Simulation summary

ZnHgSnGeP4 [I-4] by PET-OMat-S (machine-learned potential) => second-order elastic constant C44 47.47 GPa, highest Γ-point phonon frequency of the simulation cell 357.9 1/cm, excess enthalpy over a mechanical mixture of I-4 Hg2SnGeP4 and I-4 Zn2SnGeP4 0.067 meV/atom, VRH Poisson's ratio 0.262, longitudinal sound velocity vl (polycrystalline) 4.629 km/s, polycrystalline transverse sound velocity 2.631 km/s
ScInN2 [R3m], +0.75% axial strain in the [0001] direction by HSE06 hybrid DFT => theoretical smallest direct gap 2.269 eV
Sr2MnO3 [Immm], -1% axial strain in the [010] direction by DFT (PBEsol) (remark: without LO-TO splitting) => highest Γ-point phonon frequency 574 1/cm
MnV3Se8 [P-3m1] by HSE06 hybrid DFT (remark: doubtful: it includes the strain energy of another functional's geometry) => formation energy from the elements -0.78 eV per atom
CsNaS [R-3m] by DFT (PBEsol) => total (electronic + ionic) dielectric constant 7.5
lithium peroxide [P42/mnm] by DFT (PBEsol) => average volume per atom 9.7 Å^3/atom; vs lab value: LiO (P63/mmc): volume 8.47 Å³/atom (diffraction)
Ag5Cu [P4/mmm] by r2SCAN meta-GGA => DOS within ~0.2 eV of EF 0.264 states/eV per atom, directionally averaged bare plasma frequency 8.799 eV, in-plane Drude plasma frequency 8.860 eV, ħω_p,c 8.676 eV, directionally averaged resistivity–mean free path product 8.823 10⁻¹⁶ Ω m², (ρλ)_ab 8.576 10⁻¹⁶ Ω m²
Si2CGe [Pmn21] by r2SCAN meta-GGA => DOS within ~0.2 eV of EF 0.158 states/eV per atom
MgZn2O3 [P3m1], P = 20 GPa by PBE0 => theoretical electronic band gap 3.98 eV; vs lab value: MgZn2O3 (alloy, P63mc): band gap 3.99 eV (film, optical transmission)
HfZrGe2O8 [I-4m2] by DFT (PBEsol) => lowest optical-branch frequency at the BZ center (negative for an imaginary mode) 102.0 1/cm, average ε∞ 4.446, mean phonon thermal conductivity κph at a temperature of 300 K 11.33 W m-1 K-1, κL perpendicular to c at 300 K 10.76 W m-1 K-1, lattice thermal conductivity parallel to c (300 K) 12.48 W m-1 K-1, Tr(κL)/3 at 300 K with zero isotopic mass variance 11.43 W m-1 K-1
molybdenum mononitride [P63/mmc] by r2SCAN meta-GGA => phonon-limited in-plane resistivity ρab at 300 K 13.78 μΩ cm, phonon-limited resistivity along the c axis at 300 K 57.62 μΩ cm, electron-phonon coupling parameter 0.742, conduction-electron mean free path at 300 K 4.551 nm
VSiSb [P4/nmm] by r2SCAN meta-GGA (remark: doubtful) => electrical resistivity at 300 K 20.8 μΩ cm
CoCu3 [R-3m], constrained to the CoPt3 lattice by DFT (PBEsol) => DOS within ~0.2 eV of EF 0.798 states/eV per atom, average Fermi velocity 3.818 10⁵ m/s, spin polarization around the Fermi energy -56.59 %, highest spin moment of any atom 1.841 μ_B
SnS [Pnma], -1.2% uniaxial strain along [001] by optB86b-vdW => theoretical electronic band gap 0.69 eV; vs lab value: unstrained SnS (alpha-SnS, orthorhombic Pnma): band gap 1.05 eV
gallium dibromide [C2/m] by HSE06+D3(BJ) => highest Γ-point phonon frequency of the simulation cell 324.4 1/cm
Cd4HgS4Te [Imm2], under biaxial strain of +2% in the (001) plane, other dimensions fixed by Stillinger-Weber (force field) (remark: without LO-TO splitting) => highest Γ-point phonon frequency 365 1/cm